Relaxed structures from a DFT study of interstitial Au in GeO2 (P3121)

They can include metastable forms and reference structures, such as a clean host or a free molecule. Learned potentials proposed many of the starting structures, and made any amorphous part.

A periodic cell (AuGe24O48, atomic moments summing to 0.8 μB), relaxed in r2SCAN with forces of up to 0.11 eV/Å left:
73
Lattice="-4.9875 -8.6387 0 -9.9751 0 0 0 0 -11.3487" pbc="T T T"
Ge -6.211 -1.946 -11.325
Ge -1.085 -1.809 -11.282
Ge -13.581 -6.39 -11.225
O -9.268 -4.713 -10.914
O -4.141 -4.748 -10.822
O -6.908 -0.442 -10.795
O -1.675 -0.253 -10.762
O -6.292 -3.053 -9.959
O -11.274 -2.98 -9.975
O -8.772 -7.266 -9.906
O -13.929 -7.398 -9.814
Ge -10.235 -4.332 -9.485
Ge -5.206 -4.343 -9.469
Ge -7.738 -8.584 -9.381
Ge -7.825 -0.044 -9.351
O -6.222 -5.699 -9.006
O -11.301 -5.625 -8.956
O -3.753 -1.33 -8.969
O -8.857 -1.385 -8.886
O -9.187 -4.025 -8.097
O -11.717 -8.277 -8.029
O -6.742 -8.257 -7.966
O -4.245 -3.946 -8.041
Ge -11.081 -6.698 -7.569
Ge -6.025 -6.699 -7.568
Ge -3.593 -2.386 -7.558
Ge -8.604 -2.471 -7.517
O -9.406 -6.968 -7.089
O -6.904 -2.624 -7.092
O -1.921 -2.631 -7.07
O -4.377 -6.954 -7.023
O -11.898 -5.944 -6.202
O -6.862 -5.916 -6.229
O -4.421 -1.673 -6.17
O -9.403 -1.782 -6.108
Ge -8.534 -6.185 -5.764
Ge -6.103 -1.894 -5.697
Ge -13.539 -6.216 -5.637
Ge -11.082 -1.994 -5.635
O -9.173 -4.607 -5.321
O -1.68 -0.403 -5.158
O -6.756 -0.336 -5.212
O -4.18 -4.637 -5.147
O -8.601 -7.17 -4.311
O -11.297 -3.091 -4.263
O -6.29 -2.943 -4.286
O -13.728 -7.255 -4.225
Ge -10.206 -4.442 -3.887
Ge -12.706 -8.618 -3.769
Ge -7.664 -8.543 -3.798
Ge -5.227 -4.247 -3.78
O -10.962 -6.024 -3.644
O -6.21 -5.605 -3.268
O -8.802 -1.299 -3.319
O -3.856 -1.133 -3.325
O -9.145 -3.995 -2.516
O -11.703 -8.318 -2.356
O -6.673 -8.232 -2.372
O -4.271 -3.754 -2.37
Ge -8.604 -2.41 -1.969
Ge -11.043 -6.723 -1.921
Ge -6.06 -6.661 -1.863
Ge -3.77 -2.133 -1.895
O -9.366 -7.059 -1.397
O -4.4 -6.939 -1.354
Au -11.719 -4.47 -1.402
O -6.948 -2.649 -1.418
O -2.066 -2.305 -1.36
O -6.917 -5.978 -0.48
O -9.423 -1.739 -0.541
O -4.552 -1.56 -0.441
O -11.841 -6.539 -0.169
Ge -8.592 -6.284 -0.02

A periodic cell (AuGe24O48, charge +4, net moment 1 μB), relaxed in HSE06 with forces of up to 0.19 eV/Å left:
73
Lattice="-4.9875 -8.6387 0 -9.9751 0 0 0 0 -11.3487" pbc="T T T"
Ge -13.508 -6.394 -11.336
Ge -8.33 -6.262 -11.289
Ge -10.922 -2.002 -11.26
Ge -5.917 -1.982 -11.272
O -1.757 -0.539 -10.897
O -9.009 -4.743 -10.787
O -6.68 -0.5 -10.812
O -4.085 -4.845 -10.746
O -11.207 -3.197 -10.066
O -13.804 -7.514 -10.045
O -8.66 -7.395 -9.997
O -6.086 -3.041 -9.9
Ge -5.255 -4.493 -9.541
Ge -10.121 -4.439 -9.485
Ge -7.821 -0.201 -9.512
Ge -2.749 -0.138 -9.518
O -11.167 -5.785 -9.108
O -6.382 -5.684 -9.027
O -8.843 -1.487 -8.956
O -3.742 -1.493 -9.025
O -11.873 -8.384 -8.109
O -6.838 -8.349 -8.079
O -4.212 -4.08 -7.978
O -9.317 -4.035 -8.002
Ge -11.098 -6.892 -7.8
Ge -6.416 -6.738 -7.623
Ge -8.699 -2.482 -7.523
Ge -3.642 -2.321 -7.52
O -4.752 -6.785 -7.071
O -9.636 -7.226 -6.973
O -7.047 -2.679 -7.017
O -2.07 -2.704 -6.923
Ge -3.92 -5.347 -6.694
O -12.198 -5.975 -6.598
O -7.269 -5.905 -6.35
O -4.583 -1.665 -6.251
O -9.51 -1.832 -6.116
Ge -8.832 -6.294 -5.716
Ge -6.214 -1.92 -5.707
Ge -1.183 -1.922 -5.623
O -9.974 -4.997 -5.301
O -4.154 -4.484 -5.24
O -6.818 -0.355 -5.198
O -1.776 -0.349 -5.205
Au -11.608 -5.846 -4.715
O -8.745 -7.226 -4.252
O -6.256 -2.904 -4.261
O -11.479 -2.924 -4.196
O -13.168 -6.935 -4.137
Ge -7.67 -8.504 -3.789
Ge -5.199 -4.211 -3.834
Ge -12.495 -8.618 -3.669
O -6.091 -5.6 -3.345
O -3.707 -1.156 -3.212
O -8.671 -1.058 -3.043
O -11.157 -5.381 -2.847
Ge -10.804 -3.604 -2.79
O -6.584 -8.17 -2.472
O -4.068 -3.851 -2.541
O -11.345 -8.195 -2.447
O -9.161 -3.652 -2.34
Ge -5.941 -6.646 -1.953
Ge -3.583 -2.301 -1.951
Ge -8.376 -2.211 -1.752
Ge -10.861 -6.755 -1.634
O -4.259 -6.862 -1.506
O -1.784 -2.702 -1.492
O -6.745 -2.582 -1.351
O -9.188 -6.86 -1.345
O -6.703 -6.03 -0.501
O -4.256 -1.802 -0.443
O -9.307 -1.647 -0.388
O -11.813 -6.164 -0.342

A periodic cell (AuGe24O48, charge +3), relaxed in HSE06 with forces of up to 0.19 eV/Å left:
73
Lattice="-4.9875 -8.6387 0 -9.9751 0 0 0 0 -11.3487" pbc="T T T"
Ge -1.273 -2.196 -11.289
Ge -6.166 -1.952 -11.324
O -9.056 -4.81 -10.761
O -4.168 -4.717 -10.784
O -7.196 -0.52 -10.818
O -1.295 -0.618 -10.508
Ge -9.048 -0.569 -10.399
O -14.233 -7.497 -10.325
O -8.515 -7.458 -10.075
O -11.302 -3.413 -10.081
O -6.253 -2.994 -9.965
Au -11.51 -7.465 -9.93
Ge -10.071 -4.447 -9.414
Ge -5.226 -4.297 -9.429
Ge -2.529 -0.014 -9.328
O -9.125 -1.519 -9
O -3.562 -1.355 -9
O -11.008 -5.883 -8.854
O -6.261 -5.599 -8.949
O -11.389 -8.276 -8.18
O -4.242 -3.885 -8.071
O -6.616 -8.158 -7.952
O -9.267 -3.998 -7.963
Ge -3.589 -2.361 -7.562
Ge -6.051 -6.571 -7.506
Ge -8.69 -2.393 -7.537
Ge -10.931 -6.866 -7.231
O -7.008 -2.487 -7.176
O -4.372 -6.733 -7.094
O -1.961 -2.622 -7.027
O -9.27 -6.905 -6.851
O -4.498 -1.625 -6.279
O -9.473 -1.706 -6.159
O -11.868 -6.022 -6.073
O -6.853 -5.874 -6.127
Ge -6.142 -1.875 -5.787
Ge -3.593 -6.165 -5.65
Ge -1.149 -1.932 -5.649
Ge -8.447 -6.144 -5.499
O -6.752 -0.32 -5.264
O -1.782 -0.388 -5.174
O -4.124 -4.609 -5.1
O -9.211 -4.662 -5.012
O -6.294 -2.918 -4.399
O -13.762 -7.294 -4.338
O -11.283 -2.963 -4.249
O -8.641 -7.207 -4.141
Ge -12.701 -8.572 -3.858
Ge -7.7 -8.618 -3.773
Ge -5.26 -4.199 -3.847
Ge -10.287 -4.264 -3.709
O -6.325 -5.514 -3.41
O -3.817 -1.218 -3.274
O -8.762 -1.2 -3.244
O -11.323 -5.517 -3.062
O -11.668 -8.239 -2.476
O -6.655 -8.224 -2.421
O -4.436 -3.781 -2.354
O -9.379 -3.799 -2.272
Ge -6.089 -6.619 -2.105
Ge -8.578 -2.321 -1.964
Ge -11.031 -6.747 -1.891
Ge -3.781 -2.25 -1.898
O -4.386 -6.71 -1.687
O -2.133 -2.537 -1.355
O -9.432 -6.946 -1.288
O -7.004 -2.595 -1.347
O -6.814 -6.031 -0.619
O -4.582 -1.521 -0.505
O -9.509 -1.719 -0.431
O -11.986 -6.433 -0.329
Ge -3.824 -6.239 -0.14
Ge -8.41 -6.303 -0.024

A periodic cell (AuGe24O48, charge +2, net moment 1 μB), relaxed in HSE06:
73
Lattice="-4.9875 -8.6387 0 -9.9751 0 0 0 0 -11.3487" pbc="T T T"
Ge -13.7 -6.512 -11.273
Ge -8.591 -6.29 -11.33
Ge -6.135 -1.972 -11.339
Ge -1.022 -1.728 -11.269
O -9.345 -4.78 -10.893
O -4.128 -4.873 -10.826
O -6.768 -0.45 -10.808
O -1.666 -0.25 -10.726
O -11.26 -3.074 -10.153
O -6.171 -3.08 -10.01
O -13.788 -7.488 -9.877
O -8.758 -7.298 -9.928
Ge -5.146 -4.363 -9.463
Ge -7.726 -8.568 -9.357
Ge -10.216 -4.335 -9.439
Ge -7.691 -0.097 -9.372
O -6.158 -5.675 -8.961
O -3.689 -1.323 -8.974
O -11.285 -5.605 -8.936
O -8.713 -1.409 -8.898
O -11.664 -8.244 -8.062
O -9.221 -3.955 -8.085
O -4.145 -3.929 -8.118
O -6.747 -8.194 -7.982
Ge -11.086 -6.682 -7.562
Ge -3.563 -2.381 -7.589
Ge -6.058 -6.664 -7.526
Ge -8.574 -2.445 -7.5
O -9.421 -6.866 -7.095
O -1.913 -2.592 -7.085
O -4.426 -6.926 -7.005
O -6.926 -2.703 -7.035
O -6.926 -5.953 -6.192
O -4.423 -1.734 -6.224
O -11.891 -6.062 -6.147
O -9.421 -1.786 -6.134
Ge -8.576 -6.209 -5.728
Ge -11.086 -1.971 -5.669
Ge -6.056 -1.992 -5.702
Ge -13.54 -6.276 -5.642
O -6.739 -0.46 -5.246
O -1.688 -0.408 -5.168
O -9.217 -4.697 -5.14
O -4.145 -4.728 -5.112
O -13.665 -7.336 -4.259
O -8.719 -7.248 -4.334
O -11.289 -3.049 -4.297
O -6.159 -2.982 -4.268
Ge -7.693 -8.557 -3.858
Ge -7.722 -0.087 -3.873
Ge -10.219 -4.317 -3.79
Ge -5.145 -4.293 -3.766
O -3.811 -1.17 -3.354
O -8.75 -1.361 -3.305
O -6.168 -5.577 -3.218
O -11.261 -5.581 -3.081
O -11.641 -8.402 -2.502
O -6.772 -8.205 -2.421
O -4.126 -3.783 -2.404
O -9.354 -3.869 -2.332
Ge -10.997 -6.923 -1.962
Ge -3.724 -2.144 -1.958
Ge -6.134 -6.685 -1.889
Ge -8.591 -2.364 -1.899
O -9.398 -7.027 -1.358
O -4.514 -7.048 -1.351
O -6.969 -2.649 -1.364
O -2.017 -2.345 -1.331
Au -11.927 -4.326 -0.938
O -11.992 -6.308 -0.549
O -6.966 -6.011 -0.513
O -9.399 -1.62 -0.525
O -4.515 -1.611 -0.53

A periodic cell (AuGe24O48, charge +1), relaxed in HSE06:
73
Lattice="-4.9875 -8.6387 0 -9.9751 0 0 0 0 -11.3487" pbc="T T T"
Ge -13.677 -6.452 -11.307
Ge -8.593 -6.267 -11.312
Ge -6.139 -1.989 -11.336
Ge -1.023 -1.757 -11.252
O -4.212 -4.866 -10.812
O -9.241 -4.725 -10.83
O -6.753 -0.457 -10.812
O -1.681 -0.253 -10.756
O -6.218 -3.078 -9.988
O -13.779 -7.464 -9.923
O -8.767 -7.315 -9.936
O -11.132 -2.876 -9.916
Ge -7.726 -8.59 -9.385
Ge -5.196 -4.37 -9.447
Ge -10.189 -4.277 -9.43
Ge -7.694 -0.072 -9.401
O -11.256 -5.572 -8.966
O -3.694 -1.334 -8.963
O -6.21 -5.675 -8.929
O -8.705 -1.379 -8.894
O -11.673 -8.208 -8.086
O -4.192 -3.927 -8.099
O -6.758 -8.221 -7.994
O -9.197 -3.958 -8.045
Ge -11.09 -6.647 -7.592
Ge -3.575 -2.389 -7.577
Ge -6.075 -6.696 -7.522
Ge -8.58 -2.426 -7.505
O -9.442 -6.874 -7.088
O -6.924 -2.653 -7.051
O -4.439 -6.947 -7.009
O -1.946 -2.638 -7.032
O -11.927 -6.012 -6.204
O -6.929 -6.001 -6.176
O -4.431 -1.721 -6.215
O -9.439 -1.776 -6.142
Ge -13.553 -6.269 -5.656
Ge -8.585 -6.228 -5.722
Ge -6.069 -1.961 -5.704
Ge -11.089 -2.002 -5.642
O -9.193 -4.695 -5.176
O -6.744 -0.431 -5.234
O -4.198 -4.731 -5.136
O -1.696 -0.442 -5.143
O -13.667 -7.324 -4.269
O -8.719 -7.285 -4.342
O -11.259 -3.078 -4.269
O -6.212 -2.982 -4.298
Ge -7.698 -8.583 -3.83
Ge -10.194 -4.371 -3.799
Ge -5.194 -4.287 -3.784
Ge -7.718 -0.064 -3.847
O -11.137 -5.773 -3.317
O -8.752 -1.345 -3.303
O -3.802 -1.194 -3.302
O -6.212 -5.58 -3.238
O -11.652 -8.397 -2.474
O -6.76 -8.196 -2.418
O -9.255 -3.921 -2.393
O -4.202 -3.793 -2.424
Ge -10.998 -6.89 -1.979
Ge -6.138 -6.669 -1.89
Ge -8.593 -2.382 -1.918
Ge -3.698 -2.209 -1.921
O -4.505 -6.998 -1.381
O -6.965 -2.644 -1.375
O -9.401 -6.981 -1.345
O -1.995 -2.332 -1.325
Au -11.849 -4.332 -0.932
O -11.971 -6.333 -0.548
O -6.963 -6.014 -0.502
O -9.404 -1.657 -0.543
O -4.503 -1.673 -0.495

A periodic cell (AuGe24O48, net moment 1 μB), relaxed in HSE06:
73
Lattice="-4.9875 -8.6387 0 -9.9751 0 0 0 0 -11.3487" pbc="T T T"
Ge -1.179 -1.937 -11.318
Au -10.211 -7.963 -10.881
O -4.202 -4.744 -10.842
O -9.154 -4.628 -10.819
O -6.925 -0.682 -10.772
O -1.753 -0.392 -10.78
O -13.692 -7.328 -10.038
O -11.27 -3.025 -9.965
O -6.313 -3.194 -9.934
O -8.321 -7.008 -9.658
Ge -10.194 -4.301 -9.469
Ge -5.163 -4.403 -9.432
Ge -7.841 -0.033 -9.394
Ge -7.599 -8.561 -9.339
O -11.2 -5.641 -8.986
O -6.092 -5.73 -8.868
O -3.752 -1.178 -8.903
O -8.883 -1.283 -8.838
O -11.737 -8.225 -8.112
O -4.182 -3.862 -8.108
O -6.568 -8.326 -7.95
O -9.273 -3.905 -8.039
Ge -11.096 -6.681 -7.593
Ge -3.624 -2.309 -7.582
Ge -6.041 -6.742 -7.464
Ge -8.661 -2.382 -7.492
O -1.976 -2.513 -7.085
O -9.477 -6.951 -7.038
O -4.401 -6.964 -6.958
O -6.993 -2.564 -7.049
O -11.922 -5.976 -6.231
O -6.972 -6.043 -6.171
O -4.486 -1.722 -6.188
O -9.473 -1.731 -6.101
Ge -8.625 -6.27 -5.679
Ge -6.126 -1.943 -5.669
Ge -1.175 -1.89 -5.676
Ge -13.525 -6.24 -5.625
O -9.217 -4.713 -5.174
O -4.244 -4.716 -5.17
O -6.727 -0.402 -5.144
O -1.767 -0.369 -5.101
O -11.358 -3.014 -4.371
O -8.812 -7.353 -4.332
O -6.274 -3.023 -4.311
O -13.657 -7.28 -4.244
Ge -10.303 -4.295 -3.875
Ge -5.255 -4.335 -3.804
Ge -12.652 -8.602 -3.742
Ge -7.781 -8.617 -3.747
O -11.349 -5.601 -3.416
O -6.261 -5.65 -3.294
O -3.829 -1.274 -3.217
O -8.73 -1.228 -3.227
O -9.426 -3.814 -2.462
O -11.612 -8.183 -2.405
O -6.804 -8.208 -2.369
O -4.271 -3.924 -2.425
Ge -11.028 -6.579 -2.002
Ge -6.146 -6.673 -1.883
Ge -8.719 -2.351 -1.907
Ge -3.689 -2.384 -1.883
O -9.313 -6.445 -1.714
O -4.493 -6.943 -1.4
O -7.102 -2.758 -1.395
O -2.058 -2.556 -1.337
O -11.963 -5.951 -0.647
O -6.943 -5.996 -0.501
O -4.629 -1.853 -0.507
O -9.522 -1.688 -0.513
Ge -13.572 -6.265 -0.077
Ge -8.62 -6.218 -0.021
Ge -6.252 -2.217 -0.001

A periodic cell (AuGe24O48, charge -1), relaxed in HSE06 with forces of up to 0.16 eV/Å left:
73
Lattice="-4.9875 -8.6387 0 -9.9751 0 0 0 0 -11.3487" pbc="T T T"
Ge -3.726 -6.244 -11.344
Ge -6.176 -1.809 -11.31
O -8.786 -0.669 -11.064
O -4.34 -4.682 -10.885
Ge -10.27 -1.51 -10.856
O -9.252 -4.804 -10.84
O -1.629 -0.385 -10.776
O -6.411 -0.297 -10.493
O -8.708 -7.38 -9.973
O -6.34 -3.002 -10.014
O -10.884 -2.838 -9.863
O -13.68 -7.051 -9.821
Ge -12.892 -8.631 -9.572
Ge -5.305 -4.281 -9.489
Ge -2.706 -0.047 -9.457
Ge -10.088 -4.313 -9.386
O -6.286 -5.624 -8.964
O -3.682 -1.388 -8.962
O -11.224 -5.517 -8.897
O -8.98 -1.158 -8.701
O -12.006 -8.165 -8.057
O -9.013 -3.951 -8.073
O -4.299 -3.917 -8.1
O -6.767 -8.236 -8.049
Ge -11.239 -6.71 -7.609
Ge -6.154 -6.68 -7.585
Ge -3.611 -2.417 -7.562
Ge -8.614 -2.348 -7.507
O -6.917 -2.414 -7.194
O -9.597 -7.072 -7.111
O -4.558 -6.917 -6.974
O -1.984 -2.683 -7.005
O -7.088 -6.054 -6.26
O -12.021 -5.985 -6.213
O -4.455 -1.742 -6.191
O -9.447 -1.908 -6.044
Ge -8.71 -6.416 -5.768
Ge -6.12 -1.928 -5.734
Ge -3.661 -6.25 -5.646
Ge -11.12 -2.056 -5.606
O -9.399 -4.891 -5.322
O -4.286 -4.729 -5.088
O -1.753 -0.512 -5.109
O -6.684 -0.408 -5.114
O -6.52 -3.156 -4.572
O -8.796 -7.44 -4.364
O -13.71 -7.334 -4.282
O -11.256 -3.136 -4.246
Ge -5.497 -4.375 -3.873
Ge -10.188 -4.452 -3.85
Ge -2.816 -0.111 -3.776
Ge -7.741 -0.034 -3.785
O -6.363 -5.824 -3.434
O -3.864 -1.402 -3.322
O -8.809 -1.301 -3.306
O -11.202 -5.734 -3.247
O -8.951 -4.043 -2.696
O -11.77 -8.314 -2.37
O -6.828 -8.297 -2.396
O -4.93 -3.785 -2.38
Ge -6.18 -6.743 -1.964
Ge -8.699 -2.453 -2.001
Ge -11.117 -6.801 -1.873
Ge -3.778 -2.508 -1.907
O -4.534 -6.891 -1.403
O -9.487 -6.995 -1.347
O -7.17 -2.479 -1.235
Au -12.007 -3.759 -1.123
O -10.16 -2.296 -1.078
O -7.003 -6.053 -0.589
O -4.607 -1.598 -0.632
O -12.011 -6.088 -0.537
Ge -8.606 -6.333 -0.001

A periodic cell (AuGe24O48, charge +4, net moment 1 μB), relaxed in DD-RSH-CAM with forces of up to 0.14 eV/Å left:
73
Lattice="-4.9875 -8.6387 0 -9.9751 0 0 0 0 -11.3487" pbc="T T T"
Ge -13.511 -6.408 -11.336
Ge -8.341 -6.279 -11.3
Ge -10.933 -2.041 -11.286
Ge -5.902 -2.007 -11.267
O -1.762 -0.612 -10.874
O -9.005 -4.797 -10.75
O -6.665 -0.56 -10.772
O -4.081 -4.906 -10.688
O -13.759 -7.559 -10.096
O -11.172 -3.239 -10.116
O -8.611 -7.434 -10.048
O -6.006 -3.057 -9.91
Ge -5.223 -4.498 -9.507
Ge -10.114 -4.448 -9.488
Ge -7.802 -0.212 -9.516
Ge -2.724 -0.149 -9.521
O -11.14 -5.772 -9.08
O -6.352 -5.658 -9.005
O -3.689 -1.487 -8.998
O -8.807 -1.471 -8.936
O -11.899 -8.33 -8.132
O -6.836 -8.297 -8.115
O -4.208 -4.082 -7.957
O -9.337 -3.991 -8.033
Ge -11.138 -6.864 -7.788
Ge -6.424 -6.714 -7.635
Ge -8.727 -2.467 -7.528
Ge -3.659 -2.337 -7.528
O -4.789 -6.72 -7.054
O -7.111 -2.656 -6.98
O -9.713 -7.187 -6.938
O -2.132 -2.707 -6.871
Ge -3.914 -5.333 -6.686
O -12.22 -5.973 -6.587
O -7.33 -5.936 -6.398
O -4.642 -1.703 -6.309
O -9.578 -1.851 -6.159
Ge -8.855 -6.304 -5.721
Ge -6.233 -1.932 -5.712
Ge -1.213 -1.941 -5.616
O -9.958 -5.011 -5.265
O -4.129 -4.526 -5.223
O -6.83 -0.401 -5.165
O -1.79 -0.389 -5.184
Au -11.596 -5.84 -4.728
O -8.711 -7.241 -4.293
O -6.198 -2.912 -4.292
O -13.183 -6.999 -4.17
O -11.441 -2.926 -4.193
Ge -7.65 -8.489 -3.795
Ge -5.153 -4.19 -3.842
Ge -7.482 -0.003 -3.652
O -6.036 -5.539 -3.303
O -3.643 -1.117 -3.159
O -8.601 -1.066 -2.984
O -11.169 -5.353 -2.869
Ge -10.808 -3.602 -2.797
O -4.029 -3.792 -2.587
O -11.347 -8.104 -2.494
O -6.574 -8.094 -2.518
O -9.194 -3.623 -2.326
Ge -5.942 -6.607 -1.953
Ge -3.549 -2.286 -1.946
Ge -10.879 -6.7 -1.66
Ge -8.384 -2.226 -1.719
O -4.293 -6.819 -1.479
O -1.779 -2.7 -1.508
O -9.235 -6.805 -1.336
O -6.776 -2.58 -1.303
O -6.743 -6.049 -0.526
O -4.274 -1.838 -0.47
O -11.846 -6.176 -0.377
O -9.335 -1.688 -0.392

A periodic cell (AuGe24O48, charge +3), relaxed in DD-RSH-CAM with forces of up to 0.30 eV/Å left:
73
Lattice="-4.9875 -8.6387 0 -9.9751 0 0 0 0 -11.3487" pbc="T T T"
Ge -11.227 -2.175 -11.273
Ge -6.173 -1.956 -11.322
O -4.166 -4.797 -10.751
O -7.177 -0.545 -10.78
O -9.037 -4.882 -10.731
O -14.198 -7.556 -10.383
O -1.272 -0.652 -10.446
Ge -9.002 -0.606 -10.393
O -8.461 -7.504 -10.127
O -11.233 -3.429 -10.133
O -6.194 -3.018 -10.005
Au -11.508 -7.489 -9.936
Ge -10.061 -4.472 -9.436
Ge -5.205 -4.307 -9.438
Ge -2.504 -0.019 -9.327
O -9.076 -1.5 -8.988
O -3.525 -1.332 -8.964
O -10.985 -5.905 -8.903
O -6.224 -5.577 -8.918
O -11.363 -8.242 -8.199
O -4.233 -3.845 -8.116
O -6.643 -8.1 -7.969
O -9.3 -3.974 -8.006
Ge -3.615 -2.347 -7.564
Ge -6.078 -6.547 -7.494
Ge -8.724 -2.402 -7.548
Ge -10.936 -6.828 -7.279
O -7.073 -2.487 -7.141
O -4.433 -6.709 -7.046
O -2.03 -2.615 -6.982
O -9.315 -6.846 -6.835
O -4.569 -1.643 -6.329
O -9.535 -1.761 -6.192
O -11.914 -6.058 -6.14
O -6.906 -5.873 -6.148
Ge -6.175 -1.895 -5.793
Ge -3.599 -6.177 -5.647
Ge -1.177 -1.963 -5.644
Ge -8.468 -6.14 -5.499
O -6.783 -0.379 -5.232
O -1.787 -0.44 -5.154
O -4.112 -4.649 -5.07
O -9.226 -4.701 -4.956
O -13.71 -7.299 -4.352
O -6.248 -2.943 -4.433
O -11.264 -2.991 -4.265
O -8.594 -7.22 -4.179
Ge -12.693 -8.574 -3.85
Ge -7.67 -8.606 -3.779
Ge -5.229 -4.189 -3.847
Ge -10.285 -4.258 -3.683
O -6.273 -5.484 -3.396
O -8.733 -1.166 -3.193
O -3.765 -1.171 -3.229
O -11.283 -5.496 -3.009
O -11.671 -8.192 -2.503
O -6.627 -8.169 -2.473
O -4.423 -3.711 -2.39
O -9.406 -3.735 -2.278
Ge -6.08 -6.592 -2.117
Ge -11.049 -6.739 -1.872
Ge -8.6 -2.293 -1.94
Ge -3.774 -2.216 -1.89
O -4.408 -6.666 -1.674
O -9.477 -6.933 -1.252
O -7.057 -2.564 -1.304
O -2.159 -2.47 -1.298
O -6.85 -6.053 -0.664
O -4.625 -1.529 -0.536
O -9.506 -1.701 -0.415
O -12.004 -6.482 -0.33
Ge -3.813 -6.276 -0.143
Ge -8.406 -6.338 -0.038

A periodic cell (AuGe24O48, charge +2, net moment 1 μB), relaxed in DD-RSH-CAM:
73
Lattice="-4.9875 -8.6387 0 -9.9751 0 0 0 0 -11.3487" pbc="T T T"
Ge -13.698 -6.524 -11.273
Ge -8.604 -6.311 -11.332
Ge -6.14 -1.99 -11.343
Ge -1.038 -1.749 -11.279
O -9.356 -4.834 -10.873
O -4.109 -4.913 -10.798
O -6.761 -0.501 -10.775
O -1.662 -0.304 -10.694
O -11.224 -3.111 -10.211
O -6.119 -3.111 -10.056
O -8.712 -7.324 -9.956
O -13.742 -7.513 -9.912
Ge -5.117 -4.366 -9.472
Ge -10.206 -4.335 -9.454
Ge -7.703 -8.569 -9.357
Ge -7.669 -0.096 -9.372
O -11.25 -5.578 -8.911
O -6.11 -5.648 -8.935
O -8.671 -1.38 -8.861
O -3.647 -1.298 -8.938
O -4.136 -3.882 -8.159
O -11.664 -8.191 -8.095
O -9.23 -3.899 -8.13
O -6.746 -8.141 -8.011
Ge -11.096 -6.66 -7.566
Ge -3.573 -2.367 -7.589
Ge -6.07 -6.64 -7.527
Ge -8.586 -2.432 -7.502
O -9.463 -6.83 -7.067
O -4.472 -6.895 -6.972
O -6.971 -2.69 -7
O -1.959 -2.574 -7.048
O -4.47 -1.765 -6.257
O -11.936 -6.08 -6.184
O -6.972 -5.965 -6.226
O -9.462 -1.821 -6.162
Ge -8.587 -6.222 -5.725
Ge -11.096 -1.993 -5.665
Ge -6.068 -2.016 -5.701
Ge -13.549 -6.29 -5.642
O -6.738 -0.513 -5.217
O -9.227 -4.753 -5.094
O -4.138 -4.776 -5.072
O -1.689 -0.462 -5.135
O -8.676 -7.277 -4.37
O -13.623 -7.36 -4.294
O -11.253 -3.076 -4.322
O -6.11 -3.009 -4.294
Ge -7.671 -8.559 -3.859
Ge -7.699 -0.086 -3.873
Ge -10.209 -4.318 -3.775
Ge -5.116 -4.291 -3.757
O -8.705 -1.334 -3.276
O -3.766 -1.144 -3.319
O -6.117 -5.545 -3.172
O -11.226 -5.544 -3.023
O -11.637 -8.349 -2.534
O -6.765 -8.154 -2.454
O -9.365 -3.816 -2.353
O -4.106 -3.743 -2.433
Ge -11.013 -6.902 -1.952
Ge -3.723 -2.132 -1.958
Ge -6.14 -6.668 -1.885
Ge -8.605 -2.343 -1.897
O -9.447 -7.012 -1.325
O -4.555 -7.025 -1.312
O -7.014 -2.62 -1.335
O -2.061 -2.343 -1.292
Au -11.96 -4.326 -0.938
O -12.036 -6.31 -0.588
O -9.448 -1.635 -0.558
O -4.556 -1.634 -0.569
O -7.011 -6.04 -0.542

A periodic cell (AuGe24O48, charge +1), relaxed in DD-RSH-CAM:
73
Lattice="-4.9875 -8.6387 0 -9.9751 0 0 0 0 -11.3487" pbc="T T T"
Ge -13.679 -6.479 -11.315
Ge -8.608 -6.284 -11.313
Ge -6.149 -2.006 -11.34
Ge -1.034 -1.763 -11.257
O -4.195 -4.922 -10.785
O -9.265 -4.778 -10.811
O -6.753 -0.511 -10.773
O -1.666 -0.287 -10.721
O -13.739 -7.496 -9.961
O -8.718 -7.331 -9.957
O -6.168 -3.113 -10.035
O -11.098 -2.905 -9.968
Ge -5.164 -4.374 -9.459
Ge -7.699 -8.581 -9.381
Ge -10.177 -4.274 -9.437
Ge -7.678 -0.072 -9.395
O -6.161 -5.645 -8.901
O -11.22 -5.543 -8.934
O -3.646 -1.302 -8.93
O -8.671 -1.348 -8.85
O -11.674 -8.155 -8.12
O -9.197 -3.909 -8.083
O -4.177 -3.879 -8.147
O -6.751 -8.163 -8.019
Ge -11.098 -6.628 -7.592
Ge -3.579 -2.374 -7.583
Ge -6.08 -6.667 -7.522
Ge -8.59 -2.414 -7.503
O -9.48 -6.84 -7.064
O -4.479 -6.914 -6.972
O -6.967 -2.646 -7.017
O -1.985 -2.615 -7.003
O -4.474 -1.752 -6.255
O -11.966 -6.036 -6.233
O -6.969 -6.009 -6.21
O -9.478 -1.808 -6.166
Ge -8.594 -6.239 -5.725
Ge -6.076 -1.991 -5.705
Ge -13.557 -6.284 -5.649
Ge -11.097 -2.023 -5.641
O -6.739 -0.49 -5.21
O -4.183 -4.78 -5.088
O -9.194 -4.744 -5.139
O -1.7 -0.496 -5.111
O -8.681 -7.312 -4.384
O -13.618 -7.355 -4.302
O -11.224 -3.108 -4.301
O -6.162 -3.012 -4.326
Ge -7.692 -0.074 -3.85
Ge -7.682 -8.583 -3.836
Ge -10.181 -4.376 -3.791
Ge -5.162 -4.284 -3.771
O -11.104 -5.744 -3.263
O -8.707 -1.328 -3.279
O -3.764 -1.162 -3.266
O -6.164 -5.544 -3.191
O -11.638 -8.364 -2.509
O -6.76 -8.143 -2.457
O -9.276 -3.87 -2.412
O -4.187 -3.738 -2.449
Ge -11.011 -6.886 -1.974
Ge -6.15 -6.652 -1.887
Ge -8.608 -2.367 -1.917
Ge -3.7 -2.182 -1.915
O -9.453 -6.975 -1.305
O -4.553 -6.988 -1.347
O -7.014 -2.62 -1.344
O -2.049 -2.312 -1.269
Au -11.897 -4.33 -0.933
O -12.026 -6.348 -0.608
O -9.453 -1.665 -0.582
O -7.011 -6.039 -0.532
O -4.551 -1.679 -0.532
